Calculated properties

- C2 Mo3 (Pmn21): anisotropic Eliashberg theory in r²SCAN superconducting transition temperature from anisotropic Eliashberg theory with the r2SCAN functional 7.3 K; vs observed: C2 Mo3 (complex hexagonal, P63/mmc): superconducting temperature = 8 K (transition midpoint)
- C4 Na5 S2 (Cmcm): anisotropic Eliashberg theory in r²SCAN superconducting transition temperature from anisotropic Eliashberg theory with the r2SCAN functional 5.0 K
- HoB12 (Fm-3m): anisotropic Eliashberg theory in r²SCAN superconducting transition temperature from anisotropic Eliashberg theory with the r2SCAN functional 0.0 K
- Au2 Th1 (P6/mmm): anisotropic Eliashberg theory in r²SCAN superconducting transition temperature from anisotropic Eliashberg theory with the r2SCAN functional 0.1 K
- Nd1 Si2 Zn2 (I4/mmm): anisotropic Eliashberg theory in r²SCAN superconducting transition temperature from anisotropic Eliashberg theory with the r2SCAN functional 1.0 K
- C5 Mo1 Ti3 V1 (R3m): anisotropic Eliashberg theory in r²SCAN superconducting transition temperature from anisotropic Eliashberg theory with the r2SCAN functional 7.5 K
- Ho4Sb3 (I4/mmm): anisotropic Eliashberg theory in r²SCAN superconducting transition temperature from anisotropic Eliashberg theory with the r2SCAN functional 0.8 K
- C5 Ti8 (R-3m): anisotropic Eliashberg theory in r²SCAN superconducting transition temperature from anisotropic Eliashberg theory with the r2SCAN functional 0.0 K
- Sc1 Tc2 (I4/mmm): anisotropic Eliashberg theory in r²SCAN superconducting transition temperature from anisotropic Eliashberg theory with the r2SCAN functional 0.0 K; vs observed: Sc1 Tc2 (P63/mmc): superconducting temperature = 10.9 K
- Ba1 Nb6 S8 (P-6): anisotropic Eliashberg theory in r²SCAN superconducting transition temperature from anisotropic Eliashberg theory with the r2SCAN functional 0.0 K
- Ag4 Au2 In1 Nb1 Ti2 (P4/mmm): anisotropic Eliashberg theory in r²SCAN superconducting transition temperature from anisotropic Eliashberg theory with the r2SCAN functional 6.3 K
- Hf1 Ir4 Sn4 Ta3 (P-43m): anisotropic Eliashberg theory in r²SCAN superconducting transition temperature from anisotropic Eliashberg theory with the r2SCAN functional 0.5 K
- Ti7N6 (R-3): anisotropic Eliashberg theory in r²SCAN superconducting transition temperature from anisotropic Eliashberg theory with the r2SCAN functional 0.6 K
- H2 N6 Ti1 Zr6 (R-3m): anisotropic Eliashberg theory in r²SCAN superconducting transition temperature from anisotropic Eliashberg theory with the r2SCAN functional 10.3 K
- B6 Mg1 Sc1 Ti1 (P6mm): anisotropic Eliashberg theory in r²SCAN superconducting transition temperature from anisotropic Eliashberg theory with the r2SCAN functional 0.3 K
- Zr2CO (C2/c): anisotropic Eliashberg theory in r²SCAN superconducting transition temperature from anisotropic Eliashberg theory with the r2SCAN functional 2.9 K